Computed values

Experimentally, RbCl (Fm-3m) has an electron affinity of 0.5 eV (film, photoelectric yield with synchrotron radiation). HSE06@PBE gives the (001) face of rock salt rubidium chloride (10.0 Å thin film) an electron affinity χ of 1.0 eV.
GGA-PBE predicts that the (11-20) surface of CuPt-ordered GaAlAs2 [R3m] (8.0 Å film) has an electron affinity χ of 4.1 eV.
PBE+D3 predicts that an ultrathin sheet of BiSbSeTe2 [R3m] (2L) (remark: doubtful) has an electron affinity χ of 4.2 eV.
LDA gives an ultrathin sheet of BiSb3S3Te3 [Cm] (1 layer thick) (remark: doubtful) an electron affinity χ of 5.3 eV.
GGA-PBEsol predicts that the (010) face of SnGe2C3 [Imm2] (H-passivated thin film, t = 10.0 Å) has an electron affinity χ of 2.4 eV.
GGA-PBE predicts that the (0001) surface of ilmenite NiTiO3 [R-3] (18.4 Å film) has an electron affinity χ of 6.9 eV.
PBEsol+D3(BJ) gives the (110) surface of AgAlTe2 [I-42d] (6.6 Å film) an electron affinity χ of 4.7 eV.
In experiments on LiNbO3 (R3c), the electron affinity is 1.5 eV. r²SCAN gives the (11-20) face of trigonal lithium niobate (7.7 Å thin film) an electron affinity χ of 4.2 eV.
revPBE+D3(BJ) predicts that the (11-20) face of Al2NP [P3m1] (5.2 Å thin film) has an electron affinity χ of 4.0 eV.
HSEsol gives a sheet of Ge2SSe an electron affinity χ of 3.2 eV.
PBE+D3 gives a sheet of Sb4Se3S3 (remark: doubtful) an electron affinity χ of 5.0 eV.
r²SCAN predicts that the (11-20) face of Pb2SeTe [R-3m] (4.4 Å thin film) has an electron affinity χ of 3.3 eV.